In2 P1 Sb1 in No. 160
functional: DFT-PBEsol
remark: without LO-TO splitting
highest Γ-point phonon frequency: 293 cm⁻¹

Al1 N2 Sc1 in No. 156
functional: DFT-PBEsol
remark: without LO-TO splitting
highest Γ-point phonon frequency: 662 cm⁻¹

C3 Si2 Ti1 in No. 119
functional: DFT-PBEsol
remark: without LO-TO splitting
highest Γ-point phonon frequency: 823 cm⁻¹

delafossite LaCuO2
functional: PET-OMAD-S (machine-learned potential)
remark: without LO-TO splitting
highest Γ-point phonon frequency: 626 cm⁻¹
lab value: highest zone-centre phonon 652 cm⁻¹ (3-layer polytype, powder, Raman)